Formula; Symmetry; System; Theory; Remark; Result; expt.
silicon dioxide; No. 9; external pressure of 6 GPa; GGA-PBEsol; -; "density 2.657 g/cm³; mean distance to the nearest neighbour 1.608 Å; shortest distance from O to its first shell of neighbours 1.598 Å; longest distance from O to its first shell of neighbours 1.629 Å; change in volume -19.28 %"; SiO2 (low tridymite (monoclinic), Cc) at ambient pressure: density = 2.26 g/cm³
bismuth(III) telluride; No. 166; biaxial ε_∥ = -1%, (0001) plane; HSE03; -; calculated band gap 0.5 eV; unstrained Bi2Te3 (rhombohedral, R-3m): band gap = 0.14 eV (ceramic, 300 K, FTIR optical absorption)
VTe2; -; sheet; GGA-PBE; -; work function 4.6 eV; -
HfMoN2; P4/nmm; -; DFT-LDA; -; calculated band gap 0.0 eV; -
ordered Zn3P1.5As0.5; No. 166; -; r²SCAN; -; "lattice constant a 8.105 Å; lattice constant c 9.742 Å; density 5.035 g/cm³; mean distance to the nearest neighbour 2.449 Å"; -
intermetallic Ru2FePb; No. 225; -; r²SCAN; doubtful; "density of states within about 0.2 eV of the Fermi level 0.469 states/eV per atom; spin polarisation near the Fermi level 4.03 %"; -
HfWO5; Pmn21; -; GGA-PBEsol; doubtful; hole mass (harmonic mean over directions) 1.670 m_e; -
LaAsTe; No. 62; (001) biaxial strain, ε_∥ = +3.6%, ε_⊥ = 0; r²SCAN; -; "mean distance to the nearest neighbour 3.060 Å; shortest distance from La to its first shell of neighbours 3.175 Å; longest distance from La to its first shell of neighbours 3.412 Å"; -
wurtzite CdTe; P63mc; -; GGA-PBE; without LO-TO splitting; top optical phonon 138 cm-1; CdTe (F-43m): highest zone-centre phonon = 141 cm⁻¹ (Raman scattering)
tantalum niobium vanadium nitride (Ta3Nb2VN6); No. 143; (0001) biaxial strain, ε_∥ = +2.4%, ε_⊥ = 0; optB86b-vdW; -; density of states within about 0.4 eV of the Fermi level 0.166 states/eV per atom; -
AlZn; P-6m2; -; GGA-PBEsol; -; lowest optical phonon at the zone centre (negative if imaginary) 101.7 cm⁻¹; -
magnesium cadmium vanadium oxide (MgCdV2O7); No. 46; -; PBE+U; -; "lattice constant a 6.943 Å; lattice constant b 10.08 Å; lattice constant c 7.214 Å"; -